First-principles data

Task: estimate the r²SCAN+D4 result for GaN (gallium(III) nitride) (R3m).
Answer: calculated smallest direct gap 2.306 eV
Experiment gives GaN (wurtzite, P63mc) a band gap of 3.51 eV (2 K).

Task: estimate the r²SCAN0 result for PbHg2ZnTe4 (Pmm2).
Answer: calculated smallest direct gap 1.972 eV